* ZrN (zirconium mononitride) (P6₃/mmc), -0.5% biaxial strain in the (11-20) plane: DFT-r2SCAN (remark: without LO-TO splitting) highest zone-center phonon 632 cm⁻¹
* ThNi₄Al₈ (I4/mmm): DFT-PBEsol (remark: without LO-TO splitting) highest zone-center phonon 381 cm⁻¹
* PbSi₇C₈ (Pm): DFT-r2SCAN (remark: without LO-TO splitting) highest zone-center phonon 945 cm⁻¹
* CuAu-ordered GaAlAs₂: PBE+D3 (remark: without LO-TO splitting) highest zone-center phonon 365 cm⁻¹
* LiZnP (lithium zinc phosphide) (F4̄3m), +1% uniaxial strain along [001], other dimensions held: DFT-PBEsol (remark: without LO-TO splitting) highest zone-center phonon 376 cm⁻¹; vs measured: unstrained LiZnP (F-43m): highest zone-centre phonon = 363 cm⁻¹ (Raman scattering)
* B₃N₂Sb (P31m): rev-vdW-DF2 (remark: without LO-TO splitting) highest zone-center phonon 1106 cm⁻¹
* Sc₂ZnPb (P4/mmm), +4.5% uniaxial strain along [100], other dimensions held: PET-OMat-S (machine-learned potential) (remark: without LO-TO splitting) highest zone-center phonon 200 cm⁻¹
* CuZn5Te6 (P3m1): PET-OMat-S (machine-learned potential) (remark: without LO-TO splitting) highest zone-center phonon 191 cm⁻¹
* MoSe2, sheet: DFT-PBE (remark: without LO-TO splitting) highest zone-center phonon 343 cm⁻¹
* cubic tungsten(VI) oxide, +2% uniaxial strain along [001]: DFT-PBEsol (remark: without LO-TO splitting) highest zone-center phonon 579 cm⁻¹
* CeNi₄Cd (F4̄3m), +1.5% uniaxial strain along [001], other dimensions held: PET-OMat-S (machine-learned potential) (remark: without LO-TO splitting) highest zone-center phonon 278 cm⁻¹
* PdPtNi₂ (P4mm): EAM (force field) (remark: without LO-TO splitting) highest zone-center phonon 271 cm⁻¹